{"compound": "Heusler InPd₂Y", "method": "r2SCAN", "volume [Å³ per atom]": 19.2}
{"compound": "FeCl₃ (iron(III) chloride)", "space_group": "#167", "method": "r2SCANh", "volume [Å³ per atom]": 21.5, "measured": "FeCl3 (R-3): volume = 23.04 Å³/atom (diffraction)"}
{"compound": "HfMnH7", "space_group": "R3m", "method": "PBE", "volume [Å³ per atom]": 6.9}
{"compound": "Ti2MnAl", "space_group": "F-43m", "method": "PBEsol", "volume [Å³ per atom]": 14.5}
{"compound": "FeAsO₄ (iron(III) arsenate)", "space_group": "#63", "method": "r2SCANh", "volume [Å³ per atom]": 11.6, "measured": "FeAsO4 (P21/c): volume = 12.36 Å³/atom (diffraction)"}
{"compound": "CuAsSe", "space_group": "Pnma", "method": "r2SCAN+rVV10", "volume [Å³ per atom]": 21.1, "measured": "CuAsSe (Pbcn): volume = 21.29 Å³/atom (diffraction)"}
{"compound": "MgSO₄ (magnesium sulphate)", "space_group": "#141", "method": "r2SCAN", "volume [Å³ per atom]": 10.2, "measured": "MgSO4 (Pnma): volume = 11.35 Å³/atom (diffraction)"}
{"compound": "CoAsTe", "space_group": "#31", "method": "r2SCAN", "volume [Å³ per atom]": 18.4}
{"compound": "Co-Rh-Pd compound CoRhPd₆", "space_group": "#225", "method": "r2SCAN", "volume [Å³ per atom]": 14.5}
{"compound": "KAsF₆ (potassium hexafluoroarsenate(V))", "space_group": "#148", "method": "HSE06", "volume [Å³ per atom]": 18.8, "measured": "KAsF6 (R-3m): volume = 14.11 Å³/atom (diffraction)"}
{"compound": "Li2Cu2Co5O10", "space_group": "P-3m1", "method": "r2SCAN", "volume [Å³ per atom]": 9.0}
{"compound": "LaRh3", "space_group": "Pm-3m", "method": "PBE", "volume [Å³ per atom]": 17.7, "measured": "LaRh3 (R-3m): volume = 18.06 Å³/atom (diffraction)"}
{"compound": "Mn-Ta-Al compound Mn₂TaAl", "space_group": "#225", "method": "r2SCAN", "volume [Å³ per atom]": 14.5}
{"compound": "manganese titanium chloride (MnTiCl₅)", "space_group": "#88", "method": "r2SCAN+U", "volume [Å³ per atom]": 25.4}
{"compound": "NiTiBC", "space_group": "#129", "method": "r2SCAN", "volume [Å³ per atom]": 9.6}
{"compound": "PCl₄", "space_group": "#8", "method": "r2SCAN+rVV10", "volume [Å³ per atom]": 27.7}
{"compound": "ordered BeIn₀.₇₅Al₁.₂₅S₄", "space_group": "#81", "method": "r2SCAN", "volume [Å³ per atom]": 20.5}
{"compound": "C₂N₄Cl₄", "space_group": "#2", "method": "r2SCAN+D4", "volume [Å³ per atom]": 19.1}
{"compound": "strontium titanium oxide (Sr₇Ti₂O₁₁)", "space_group": "#12", "method": "r2SCAN", "volume [Å³ per atom]": 14.9}
{"compound": "Be₃Cu₄B₃S₁₀", "space_group": "#5", "method": "PBE", "volume [Å³ per atom]": 14.8}
{"compound": "strontium lead bromide (SrPbBr₄)", "space_group": "#141", "method": "r2SCAN+rVV10", "volume [Å³ per atom]": 32.8}
{"compound": "KBPO₄F", "space_group": "#9", "method": "r2SCAN", "volume [Å³ per atom]": 12.9}
{"compound": "uranium iron germanide (U₃Fe₄Ge₄)", "space_group": "#71", "method": "r2SCAN", "volume [Å³ per atom]": 17.7}
{"compound": "copper magnesium cobalt oxide (Cu₂Mg₃Co₅O₁₀)", "space_group": "#2", "method": "r2SCAN+U", "volume [Å³ per atom]": 9.6}
{"compound": "rubidium sodium manganese fluoride (Rb₂NaMnF₆)", "space_group": "#139", "method": "r2SCAN", "volume [Å³ per atom]": 15.0, "measured": "volume = 15.15 Å³/atom (diffraction)"}
{"compound": "samarium palladium germanide (SmPd₂Ge)", "space_group": "#62", "method": "r2SCAN", "volume [Å³ per atom]": 18.8}
{"compound": "Sr2Ni2O5", "space_group": "Pbam", "method": "r2SCAN+U", "volume [Å³ per atom]": 12.3}
{"compound": "Gd-Pd-In compound GdPd₄In₃", "space_group": "#229", "method": "r2SCAN", "volume [Å³ per atom]": 18.6}
{"compound": "CoAl(BO3)2", "space_group": "R-3", "method": "r2SCAN+U", "volume [Å³ per atom]": 7.9}
{"compound": "Y3Hg2", "space_group": "P4/mbm", "method": "r2SCAN", "volume [Å³ per atom]": 27.3}
{"compound": "LaCoO₃ (lanthanum cobalt oxide)", "space_group": "#62", "method": "r2SCAN+U", "volume [Å³ per atom]": 11.6, "measured": "LaCoO3 (Pm-3m): volume = 11.15 Å³/atom (diffraction)"}
{"compound": "cesium silver chloride (CsAgCl₂)", "space_group": "#122", "method": "r2SCAN", "volume [Å³ per atom]": 31.5, "measured": "CsAgCl2 (Cmcm): volume = 29.84 Å³/atom (diffraction)"}